Q: What does r²SCAN+rVV10 give for AgS3Tl [Pnma]?
A: The volume is 24 Å³ per atom.

Q: What does r2SCAN give for Al2AmCmO6 [Imm2]?
A: The volume is 11 Å³ per atom.

Q: What does r²SCAN+rVV10 give for Al2Br8CsCu [P-3]?
A: The volume is 30 Å³ per atom.

Task: estimate the r2SCAN result for CoInLa6 [C2/m].
Answer: volume 33 Å³ per atom

Task: estimate the r2SCAN result for In3Pt2ScTi2 [Amm2].
Answer: volume 19 Å³ per atom

Task: estimate the r2SCAN result for MnAg2Au [I-4m2].
Answer: volume 17 Å³ per atom

Task: estimate the r2SCAN result for AgGa2Ir2 [P4/mbm].
Answer: volume 15 Å³ per atom

Task: estimate the r²SCAN+rVV10 result for C28H32O4S2 [P-1].
Answer: volume 9 Å³ per atom
As measured, it has a volume of 9.65 Å³/atom (180 K, diffraction).